{"compound": "Zr₄CN₃", "space_group": "I4/mmm, No. 139", "method": "r2SCAN", "electrical resistivity at 300 K [micro-ohm cm]": 15.3}
{"compound": "ZrTiO₄ (zirconium titanate)", "space_group": "C2, No. 5", "system": "under biaxial strain of +3% in the (001) plane, other dimensions fixed", "method": "MS-PBEl", "computed energy gap [eV]": 3.01, "experimental value": "unstrained ZrTiO4 (alloy, Pbcn): band gap = 3.65 eV (diffuse reflectance at room temperature)"}
{"compound": "Sc-Co-Ga compound Sc₂Co₃Ga", "space_group": "R-3m, No. 166", "system": "at 2.5 GPa", "method": "r2SCAN+SOC", "DOS near EF (about ±0.2 eV) [states/eV per atom]": 1.115}
{"compound": "barium platinum oxide (BaPt₃O₆)", "space_group": "Cmmm, No. 65", "method": "r2SCAN", "bulk modulus B0 [GPa]": 189}
{"compound": "Pt-Al compound Pt₃Al", "space_group": "Pm-3m, No. 221", "system": "uniaxial strain ∥ [111]: -1.5%", "method": "HSE06", "lowest Γ-point phonon frequency excluding acoustic modes (imaginary reported as negative) [cm⁻¹]": 102.7}
{"compound": "InAlPSb", "space_group": "Pmm2, No. 25", "system": "at 1 GPa", "method": "AM05", "mean atomic volume [A^3/atom]": 27.0}
{"compound": "Mo-Ni compound MoNi₂", "space_group": "P6/mmm, No. 191", "method": "WC", "ΔHf [eV atom⁻¹]": -0.07}
{"compound": "Ba-Pt compound BaPt₃", "space_group": "R-3m, No. 166", "method": "r2SCAN+SOC", "DOS near EF (about ±0.2 eV) [states/eV per atom]": 0.524}
{"compound": "Mg-Mn-Co compound MgMnCo₂", "space_group": "P4/mmm, No. 123", "method": "r2SCAN+rVV10", "computed energy gap [eV]": 0.00}
{"compound": "magnesium zinc oxide (Mg₃ZnO₄)", "space_group": "P-6m2, No. 187", "system": "under biaxial strain of +1.5% in the (0001) plane, other dimensions fixed", "method": "LAK", "strain energy per atom [meV/atom]": 4.698, "average in-plane normal stress (+ tensile, − compressive) [GPa]": 4.586}
{"compound": "Ti-Co-Al compound TiCoAl₂", "space_group": "Cmmm, No. 65", "method": "MS0", "mean atomic volume [A^3/atom]": 13.6}
{"compound": "GaB₂P₃", "space_group": "P3m1, No. 156", "system": "-1.6% (0001) biaxial strain", "method": "r2SCAN", "computed energy gap [eV]": 0.00}